First-principles data

Within Boltzmann equation in PET-MAD, on a structure that the potential relaxed and DFT didn't, KSrBi (P6<sub>3</sub>/mmc, #194) (temperature: 300) is found to have a share of the lattice thermal conductivity that is tunnelling between modes at 300 K by the Boltzmann equation in a learned potential of 4.37 %, a share of the heat-carrying phonons' scattering that is by four-phonon collisions at 300 K by the Boltzmann equation in a learned potential of 10.5 %, a free path beyond which half of the heat is carried at 300 K by the Boltzmann equation in a learned potential of 15.6 nm, a lattice thermal conductivity along a at 300 K by the Boltzmann equation in a learned potential of 1.75 W/(m K), a lattice thermal conductivity along b at 300 K by the Boltzmann equation in a learned potential of 1.75 W/(m K) and a lattice thermal conductivity along c at 300 K by the Boltzmann equation in a learned potential of 2.12 W/(m K).
WB<sub>6</sub>O<sub>12</sub> (R-3, #148) was studied in r2SCAN meta-GGA, where its formation energy equals -2.44 eV/atom.
MnFe<sub>2</sub>O<sub>5</sub> (C2/c, #15) was studied in r2SCAN+U, where its density equals 5.24 g/cm³ and its energy above competing phases equals 67 meV/atom.
ordered W<sub>0.5</sub>Mo<sub>0.5</sub>O<sub>3</sub> (R-3, #148) was studied in r2SCAN+U, where its volume equals 12.9 Å³/atom.
Within r2SCAN+U, La2NiTiO6 (P21/m) is found to have a density of 6.51 g/cm³ and an energy above competing phases of 16 meV/atom.
Within r2SCAN, with independent particles, Ca2MgAl3Si3P (Pm) is found to have a film's extinction coefficient k at 365 nm of 2.76 and a film's refractive index n at 365 nm of 3.70.
Pt<sub>3</sub>Cu<sub>2</sub>ZnH<sub>2</sub> (P-3m1, #164) was studied in r2SCAN meta-GGA, where its magnetic moment equals 0.00 μB/atom.
Within r2SCAN with the gap of HSE06, with independent particles, BaLaTi2O5N (Pmc21) is found to have a film's extinction coefficient k at 193 nm of 1.27 and a film's refractive index n at 193 nm of 2.04.
Mg<sub>2</sub>IrTcO<sub>6</sub> (Pc, #7) was studied in r2SCAN meta-GGA, where its bulk modulus equals 207 GPa.
PbTiO<sub>3</sub> (Cmcm, #63) was studied in HSE06 hybrid DFT, where its volume equals 12.3 Å³/atom. Experiment gives PbTiO3 (P4mm) a volume of 12.67 Å³/atom (158 K, diffraction).
Within r2SCAN meta-GGA, spinel ZnSc<sub>2</sub>O<sub>4</sub> is found to have an electronic permittivity by r2SCAN of 4.15.
Within r2SCAN meta-GGA, AlTiNbO<sub>6</sub>(110) surface (P4<sub>2</sub>nm, #102) is found to have an ionization potential of 7.57 eV.
Within r2SCAN meta-GGA, ZnPt<sub>3</sub>O<sub>7</sub> (P6<sub>3</sub>, #173) is found to have a formation energy of -0.75 eV/atom.
BiBeSiBO6 (Pca21) was studied in r2SCAN meta-GGA, where its density equals 5.59 g/cm³, its energy above competing phases equals 91 meV/atom and its cohesive energy equals 5.82 eV/atom.
Within r2SCAN meta-GGA, Pt5HgZn4 (P4/m) is found to have a formation energy of -0.48 eV/atom.
Within r2SCAN meta-GGA, RuCu<sub>7</sub>H<sub>6</sub> (Fm-3m, #225) is found to have a formation energy of 0.15 eV/atom.
AlP (P4<sub>2</sub>/mnm, #136) was studied in r2SCAN meta-GGA, where its volume equals 21.5 Å³/atom.
2H-WS<sub>2</sub> (temperature: 300, mass of: W, mass: 96.0) was studied in Boltzmann equation in r2SCAN+D4, with W's mass set to 96, where its mean lattice thermal conductivity at 300 K by the Boltzmann equation in r2SCAN, with one element's mass changed equals 92.50 W/(m K), its lattice thermal conductivity in its best direction at 300 K by the Boltzmann equation in r2SCAN, with one element's mass changed equals 136.98 W/(m K), its lattice thermal conductivity in its worst direction at 300 K by the Boltzmann equation in r2SCAN, with one element's mass changed equals 3.55 W/(m K), its ratio of the best direction's lattice thermal conductivity to the worst's at 300 K by the Boltzmann equation in r2SCAN, with one element's mass changed equals 38.62, its mean lattice thermal conductivity with one isotope of each element at 300 K by the Boltzmann equation in r2SCAN, with one element's mass changed equals 97.12 W/(m K) and its mean width of the phonons, as a share of their frequency, at 300 K by the Boltzmann equation in r2SCAN, with one element's mass changed equals 0.18 %.
Within DFT (PBEsol), ZrNb<sub>3</sub>N<sub>3</sub> (Pm-3m, #221) is found to have a shear modulus of 166 GPa and a Young's modulus of 419 GPa.
Within r2SCAN+rVV10, famatinite-type Ga<sub>0.75</sub>Al<sub>0.25</sub>As is found to have a shear modulus of 47 GPa and a Young's modulus of 116 GPa.
Cu2ZnGaAlSe5 (P1) was studied in r2SCAN meta-GGA, where its computed band gap equals 0.97 eV.
ordered V<sub>3</sub>Ge<sub>0.5</sub>Si<sub>0.5</sub> (Pm-3, #200) was studied in r2SCAN meta-GGA (remark: the magnetic order is undecided), where its largest atomic moment equals 0.16 μB, its magnetisation equals 0.15 T, its size of the spin polarisation at Fermi level equals 43 % and its lead of parallel spins over the best other order equals 3.6 meV per magnetic atom.
Within r2SCAN meta-GGA, NaBaTiTaO6 (R3m) is found to have a formation energy of -3.13 eV/atom.
Within vdW-DF3-opt2, CsTa2RuTe2Se (P2_1/m) is found to have a magnetic moment of 0.00 μB/atom.
Within r2SCAN meta-GGA, LiMgPtSn (F-43m, #216) is found to have a volume of 16.7 Å³/atom. In the lab, it shows a volume of 16.36 Å³/atom (diffraction).
Within a learned potential, quasi-harmonic to first order, on a structure that the potential relaxed and DFT didn't, marcasite-type OsSb<sub>2</sub> is found to have a thermal expansion along c at 300 K by a learned potential of 5.8 10⁻⁶/K.
Within r2SCAN meta-GGA, SrCaPt<sub>2</sub>Cd (Pnma, #62) is found to have a shear modulus of 25 GPa and a Young's modulus of 66 GPa.
Within r2SCAN meta-GGA, VB<sub>3</sub> (C2/m, #12) is found to have a shear modulus of 252 GPa and a Young's modulus of 580 GPa.
tetragonal AgGaS<sub>2</sub> was studied in r2SCAN meta-GGA, where its volume equals 21.5 Å³/atom. Measurements on it find a volume of 21.15 Å³/atom (diffraction).
Within r2SCAN+rVV10, MoTc(10-11) surface (P-3m1, #164) is found to have a surface energy of 3.34 J/m2.
Within r2SCAN meta-GGA, Sn<sub>3</sub>RuS<sub>4</sub> (P6<sub>3</sub>mc, #186) is found to have a volume of 25.5 Å³/atom.
KNiO<sub>2</sub> (Pbca, #61) was studied in r2SCAN+U, where its density equals 3.63 g/cm³ and its energy above competing phases equals 65 meV/atom.